Simulation summary

metallic silver (Ag) (space group Fm-3m, cubic) by PW91 => DOS near EF (about ±0.4 eV) 0.300 states/eV per atom
bcc wolfram by PBEsol => DOS near EF (about ±0.4 eV) 0.482 states/eV per atom, G_VRH 157.2 GPa, Young's modulus E in the Hill approximation 406.3 GPa, C11 548.4 GPa, C12 214.9 GPa, C44 151.1 GPa; vs measured: shear modulus = 160.6 GPa (bcc), Young's modulus = 400 GPa (bcc), C11 = 501 GPa (bcc, single crystal, 298 K), C12 = 198 GPa (bcc, single crystal, 298 K), C44 = 151.4 GPa (cubic, single crystal, 293 K)
Y3Tl2Zn (space group P-3m1) by PBEsol => DOS near EF (about ±0.4 eV) 0.679 states/eV per atom, ΔH_mix relative to YTl (Pm-3m) and YZn (Pm-3m) 4.580 meV per atom
L12 NbIr3 by PBEsol => DOS near EF (about ±0.4 eV) 0.416 states/eV per atom, G_VRH 227.8 GPa, Young's modulus E in the Hill approximation 561.2 GPa, C11 580.6 GPa, C12 233.3 GPa, C44 273.1 GPa
fcc Ir (space group Fm-3m) by LDA => DOS near EF (about ±0.4 eV) 0.916 states/eV per atom, G_VRH 251.3 GPa, Young's modulus E in the Hill approximation 625.1 GPa, C11 674.1 GPa, C12 273.2 GPa, C44 292.2 GPa; vs measured: shear modulus = 210 GPa (fcc, 293 K), Young's modulus = 530 GPa, C11 = 580 GPa (single crystal, 300 K), C12 = 242 GPa (single crystal, 300 K), C44 = 270 GPa (0 K)
Ti3NbC4 (space group Pm-3m, cubic) by PBE => DOS near EF (about ±0.4 eV) 0.245 states/eV per atom
Ag3Rh (space group Pm-3m, cubic) by PBE => DOS near EF (about ±0.4 eV) 0.729 states/eV per atom
Cu (space group Fm-3m) by PBE => DOS near EF (about ±0.4 eV) 0.328 states/eV per atom
fcc platinum by PBE => DOS near EF (about ±0.4 eV) 1.570 states/eV per atom
LiMg (space group P4/mmm, tetragonal), 1 + 1 superlattice by PBEsol => DOS near EF (about ±0.4 eV) 0.409 states/eV per atom, Drude ħω_p (rms average over x, y and z) 7.020 eV, free-carrier plasma energy in the ab plane 7.001 eV, ωp ∥ c 7.059 eV, ρ × λ (directional average) 9.779 10⁻¹⁶ Ω m², ρλ figure of merit for basal-plane transport 9.864 10⁻¹⁶ Ω m²
rock-salt lanthanum monoantimonide (space group Fm-3m, cubic) by SCAN => DOS near EF (about ±0.4 eV) 0.134 states/eV per atom
TiV2B6 (space group R-3m, rhombohedral) by WC => DOS near EF (about ±0.4 eV) 0.345 states/eV per atom